Computed values

Task: estimate the LDA (VWN) result for 3R-NbS2 (+2.25% shear strain between [11-20] and [1-100]).
Answer: density of states within about 0.2 eV of the Fermi level 0.932 states/eV per atom and mean Fermi velocity 2.302 10⁵ m/s

Q: What does LDA (VWN) give for AgLa2 (P4/mmm)?
A: The density of states within about 0.2 eV of the Fermi level is 1.422 states/eV per atom.

Q: What does PBEsol give for beta-Sn (I41/amd) (+1.5% uniaxial strain along [110])?
A: The volume is 27 Å³/atom.
In the lab, unstrained Sn (I41/amd) shows a volume of 27.05 Å³/atom (diffraction).

Task: estimate the HSE06 result for ScZr2Al6 (P6/mmm).
Answer: calculated band gap 0.0 eV